Within r2SCAN, Sn₃Si₇ [Imm2] is found to have a lowest optical phonon at the zone centre (negative if imaginary) of 44.85 cm⁻¹.

MoNbS₂Se₂ [P6̄m2] was studied in r2SCAN+D3(BJ), where its lowest optical phonon at the zone centre (negative if imaginary) equals 25.64 cm⁻¹.

Within PBEsol, CdZn₄Se₄Te [Cm] (lattice parameters set to MgZn₄Se₄Te values) is found to have a lowest optical phonon at the zone centre (negative if imaginary) of 43.87 cm⁻¹.

Within PET-OMAD-S (machine-learned potential), Cu₂SnTe₃ [Imm2] (biaxial ε_∥ = +2%, (010) plane) is found to have a lowest optical phonon at the zone centre (negative if imaginary) of 41.58 cm⁻¹.

Within PBEsol, La2InSi [P4/mmm] is found to have a lowest optical phonon at the zone centre (negative if imaginary) of 66.52 cm⁻¹.

Within PBEsol, W₃B₂ [P4/mbm] is found to have a lowest optical phonon at the zone centre (negative if imaginary) of 106.1 cm⁻¹, a resistivity from phonons at 300 K (in the basal plane) of 18.09 μΩ cm, a resistivity from phonons at 300 K (along c) of 28.50 μΩ cm, an electron-phonon coupling constant λ of 0.662 and an electrons' mean free path at 300 K of 5.053 nm.

SiSn [Cm] (under 6 GPa) was studied in GFN1-xTB (tight binding) (remark: doubtful: this method may have relaxed the cell to another structure than the given one), where its lowest optical phonon at the zone centre (negative if imaginary) equals -32.83 cm⁻¹.

Within Stillinger-Weber (force field), Cd₆STe₅ [C222] is found to have a lowest optical phonon at the zone centre (negative if imaginary) of 64.05 cm⁻¹.

BaSe₃ [P4̄2₁m] (uniaxial [100] strain of +1.2%) was studied in r2SCAN, where its lowest optical phonon at the zone centre (negative if imaginary) equals 56.89 cm⁻¹, its mean lattice thermal conductivity at 300 K equals 0.986 W/(m K), its lattice thermal conductivity across the c axis at 300 K equals 1.011 W/(m K), its lattice thermal conductivity along the c axis at 300 K equals 0.936 W/(m K) and its mean lattice thermal conductivity at 300 K with a single isotope of each element equals 0.990 W/(m K). In experiments on unstrained BaSe3 (P-421m), the thermal conductivity is 1.07 W/(m K) (polycrystal, 295 K, total thermal conductivity of a semiconductor).

Ru2Si [Fm-3m] was studied in LDA, where its lowest optical phonon at the zone centre (negative if imaginary) equals 194.3 cm⁻¹.

Ba₃Lu₂O₇ [I4/mmm] was studied in PET-MAD-S 1.6 (machine-learned potential), where its lowest optical phonon at the zone centre (negative if imaginary) equals 57.37 cm⁻¹.

Within PBEsol, stannite-type Cu₂ZnSiTe₄ (under 3 GPa) is found to have a lowest optical phonon at the zone centre (negative if imaginary) of 46.41 cm⁻¹.